Na2TaVS4 (space group P-6) / MACE-MPA-0 (machine-learned potential) / bulk modulus 61 GPa
Ga5InN6 (space group Pmm2) / PBEsol / bulk modulus 176 GPa
Se (space group Pm-3m), at 1.5 GPa / r2SCAN / bulk modulus 84 GPa [measured: Se (hexagonal, P3121) at ambient pressure: bulk modulus 7.9 GPa (piston displacement)]
MnNi$_{5}$Ag$_{6}$ (space group Immm) / SevenNet-0 (machine-learned potential) / bulk modulus 124 GPa
Ge$_{4}$Si$_{7}$C (space group P3m1) / PBEsol / bulk modulus 90 GPa
CsRb$_{3}$Na$_{2}$Li$_{2}$Te$_{4}$ (space group Fmm2) / PET-OMat-S (machine-learned potential) / bulk modulus 16 GPa
HfNi4Hg (space group F-43m) / PBEsol / bulk modulus 197 GPa
Cd$_{2}$HgSe$_{2}$Te (space group P3m1) / PBEsol / bulk modulus 48 GPa
CdZn$_{2}$Bi$_{2}$ (space group P$\bar{3}$m1) / PBEsol / bulk modulus 49 GPa
Cu$_{2}$Ag$_{6}$In (space group Immm) / PBEsol / bulk modulus 119 GPa
Mg$_{2}$STe (space group I$\bar{4}$2d) / LDA / bulk modulus 48 GPa
NiAg$_{5}$ (space group Cmmm) / PBEsol / bulk modulus 131 GPa
Nb$_{10}$Pb$_{7}$ (space group P$\bar{3}$1m) / PBEsol / bulk modulus 116 GPa
CsPuCO$_{5}$ (space group P6$_{3}$/mmc) / r2SCAN / bulk modulus 34 GPa
Cu$_{2}$HgZrS$_{2}$Te$_{2}$ (space group C2) / PET-OMat-S (machine-learned potential) / bulk modulus 52 GPa
NpAlGa (space group P3m1) / PET-OMat-S (machine-learned potential) / bulk modulus 82 GPa
TiMnIrGe (space group F$\bar{4}$3m) / HSE06 / bulk modulus 244 GPa
Sc$_{4}$PtNi$_{2}$Ga (space group R$\bar{3}$m) / r2SCAN / bulk modulus 116 GPa
Ti6Al2O (space group Fm-3m), on the lattice of Ti6In2O / SevenNet-0 (machine-learned potential) / bulk modulus 99 GPa
TiAl$_{6}$ (space group C2/m) / PBEsol / bulk modulus 91 GPa
CN (space group Pnnm) / PBEsol / bulk modulus 356 GPa [measured: bulk modulus 365 GPa (single crystal, single-crystal XRD on decompression)]
FePO (space group P2$_{1}$/c) / r2SCAN (remark: doubtful: the cell is unstable against strain in DFT) / bulk modulus 170 GPa
Rb$_{2}$K$_{2}$ZnBi$_{2}$ (space group R$\bar{3}$m), on the lattice of Cs2K2ZnBi2 / PET-OMat-S (machine-learned potential) / bulk modulus 8 GPa
Y$_{3}$Tl (space group Pm$\bar{3}$m) / PBEsol / bulk modulus 52 GPa
ScOs$_{2}$ (space group Fd$\bar{3}$m) / PBEsol / bulk modulus 251 GPa
NiCo$_{2}$Sn$_{2}$ (space group Pmma) / MACE-MPA-0 (machine-learned potential) / bulk modulus 150 GPa
CaCu (space group P6$_{3}$/mmc) / SevenNet-l3i5 (machine-learned potential) / bulk modulus 20 GPa
Sc$_{4}$Rh$_{8}$Zn$_{2}$InGa (space group I4/mmm) / PET-OMat-S (machine-learned potential) / bulk modulus 148 GPa
NbAuAl (space group P6$_{3}$/mmc) / PET-MAD-S 1.6 (machine-learned potential) / bulk modulus 156 GPa
Co$_{4}$Ag$_{3}$Al (space group Cm) / EAM (force field) / bulk modulus 129 GPa
Mg$_{2}$Zn$_{2}$SSe$_{2}$Te (space group Amm2) / MACE-MPA-0 (machine-learned potential) / bulk modulus 46 GPa
W$_{4}$Ni (space group I4/m) / SevenNet-l3i5 (machine-learned potential) / bulk modulus 260 GPa